Simulation summary

At the PBE+D3(BJ) level, Sb2Se3 [Pnma, no. 62] (+2% (100) biaxial strain, out-of-plane dimension fixed) shows an avg. NN distance rNN of 2.684 angstrom, a shortest bond length from Sb to its first coordination sphere of 2.631 angstrom and a longest Sb–X distance (X = first-shell neighbor) of 3.191 angstrom.
According to HSE06, a 2D form of GeBiSbTe4 has a calculated bandgap energy of 1.2 eV.
According to revPBE, Zn4S3Te [Cm] has a volume of 23 Å³ per atom.
At the LDA level, Au3Cu [Pm-3m, no. 221] (uniaxial [001] strain of +2%) shows a volume of 16 Å³ per atom. As measured, unstrained Au3Cu (Pm-3m) has a volume of 17.07 Å³/atom (diffraction).
According to SevenNet-l3i5+D3(BJ) (machine-learned potential), trigonal Te [P3121, no. 152] has a volume of 32 Å³ per atom. When it is measured, the volume is 34.00 Å³/atom (diffraction).
According to LDA, AuAlTe2 [P-6m2, no. 187] (at a pressure of 2 GPa) has a volume of 27 Å³ per atom.
According to LDA, Cs2S3 [Cmc21] (+2% biaxial strain in the (010) plane) has a min. optical phonon freq. at Γ (imag. as negative) of 33.95 cm-1.
According to PBEsol, Mg2STe [P3m1, no. 156] (under biaxial strain of -1% in the (11-20) plane) has a strain energy of 1.141 meV/atom and an average of the two in-plane principal stresses (tension taken as positive) of -0.578 GPa.
At the PBE level, PbNi3SnS2 [R-3m] shows a c33 of 77.53 GPa and a c44 of 37.89 GPa.
At the MACE-MPA-0 (machine-learned potential) level, In4BrSe2S [Cm, no. 8] shows a ΔEf of -0.5 eV per atom.
According to PBE, TiAgAl2 [Fm-3m] has a cell parameter a of 6.411 angstrom, a density of 5.287 g/cm3 and an avg. NN distance rNN of 2.776 angstrom.
At the PBE level, CoB [Cmcm, no. 63] (uniaxial [100] strain of -1.2%) shows a cell parameter a of 2.826 angstrom, a lattice parameter b of 7.212 angstrom, a unit-cell edge length c of 3.050 angstrom, a density of 7.450 g/cm3, an avg. NN distance rNN of 1.965 angstrom and a shortest bond length from B to its first coordination sphere of 1.851 angstrom. Experimentally, unstrained CoB (Pnma) has a density of 7.32 g/cm³ (theoretical density).
At the r²SCAN level, Mg3ScGaO6 [R3m] (+1.5% shear strain between [1-100] and [0001]) shows a calculated bandgap energy of 3.3 eV.
According to PBEsol, Co2Ni3Si10 [Immm, no. 71] has a ΔEf of -0.5 eV per atom.
At the PBEsol+U level, TiO2(B) [C2/m] shows a hole effective mass mh* harmonically averaged over directions of 3.550 m_e. When TiO2 (anatase, I41/amd) is measured, the hole mass is 0.8 m_e.
At the PBE+U level, NaSrV2O6 [P4/mmm] shows a net spin moment of 0.1 μB/atom.
According to MS2, Cr3GeP [P-421m, no. 113] (remark: doubtful) has a near-Fermi-level density of states (DOS, window half-width ≈ 0.2 eV) of 0.458 states/eV per atom, a degree of spin polarisation around EF of 60.11 % and a maximum spin magnetic moment on a single atom of 2.439 μB.
According to r²SCAN, Sr2LaCr2O7 [I4mm, no. 107] has a maximum spin magnetic moment on a single atom of 2.520 μB.
At the GLLB-SC level, Zr3SiO8 [P-43m] (+3.6% uniaxial strain along [110]) (remark: doubtful) shows a hole effective mass mh* harmonically averaged over directions of 3.923 m_e.
At the PBE level, Ti6Mn2BC4 [R-3m, no. 166] shows a ΔEf of -0.5 eV per atom.
At the SevenNet-l3i5 (machine-learned potential) level, AgCu2Ge [Pm, no. 6] shows a ΔEf of 0.1 eV per atom.
According to TASK, monoclinic K2SnCl6 (under biaxial strain of +2.4% in the (010) plane) has a me* of 1.16 m_e.
At the optB88-vdW level, Sn4C3Ge [P3m1, no. 156] shows a volume of 20 Å³ per atom.
At the r²SCAN level, WO3 [Cmcm] shows a cell parameter a of 5.468 angstrom, a lattice parameter b of 5.495 angstrom, a unit-cell edge length c of 7.480 angstrom, a density of 6.851 g/cm3 and an avg. NN distance rNN of 1.811 angstrom. As measured, WO3 (P21/c) has a density of 7.16 g/cm³ (specific gravity).